First-principles data

Crystal	Space group	Functional	Remark	Result	measured
ordered Ba$_{0.5}$Sr$_{0.5}$TiO$_{3}$	Cm	DD-r2SCANH with spin-orbit coupling	-	calculated energy gap 4.0 eV	Ba0.5Sr0.5TiO3 (alloy, Pm-3m): optical gap 3.05 eV (film, spin-coated at 5500 rpm on Si(100), annealed 850 C, reflectance Tauc plot)
Ga1 Sn1 Sr1	P3m1	r²SCAN	-	atomic volume 29 Å³/atom	Ga1 Sn1 Sr1 (P63/mmc): volume 27.91 Å³/atom (diffraction)
Cr1 P1 Se3	C2/m	HSE06	-	calculated smallest valence-to-conduction band separation at the same k-point 0.97 eV	-
Sc$_{2}$SnC MAX phase	-	r2SCAN+rVV10	-	ΔH$_{f}$ -0.8 eV atom⁻¹	-
Br6 Ge2 Ra1	P4/mmm	r2SCAN+rVV10	-	ΔH$_{f}$ -1.1 eV atom⁻¹	-
DyPd2Ga3	P6/mmm	r²SCAN	-	shear elastic modulus 60 GPa; E-modulus 156 GPa	-
Al2 Bi1 O6 Y1	R3	HSE06	-	atomic volume 11 Å³/atom	-
B4 Sc1 Y1	P6/mmm	linear response in PBEsol	-	λ 0.35	-
K2TiO3	Pna21	r2SCAN+rVV10	without LO-TO splitting	highest phonon wavenumber at q = 0 (without LO–TO splitting) 844 cm⁻¹	-
Mg2PdPt	I4/mmm	PBEsol	-	magnetization M 0.0 Bohr magnetons per atom	-
CH2N2	P21	r²SCAN	-	ε$_{s}$ 8	-
Zr2CSe MAX phase	P63/mmc	PBEsol	-	ΔH$_{f}$ -1.3 eV atom⁻¹	-
Cl4 F2 Ge1 K2	C2/m	r²SCAN	-	calculated smallest valence-to-conduction band separation at the same k-point 3.63 eV	-
Ca3 Mg1 N4 Ti1	Pnna	r2SCAN with independent particles and HSE06's gap, at long wavelengths	-	independent-particle birefringence Δn in the long-wavelength limit 0.074; index of refraction n(λ → ∞) at the independent-particle level 2.29	-
RhSb3	Im-3	PBEsol, Reuss's bound at 300 K	-	PBEsol Reuss bulk modulus K$_{R}$ at 300 K 97.3 GPa	bulk modulus 95 GPa (skutterudite, powder, 298 K, Birch fit below 10 GPa, B0' fixed at 6, high-pressure XRD)
Cu1 In2	Fm$\bar{3}$m	isotropic Eliashberg theory in PBEsol	-	T$_{c}$ (isotropic Migdal–Eliashberg) 0.0 K	-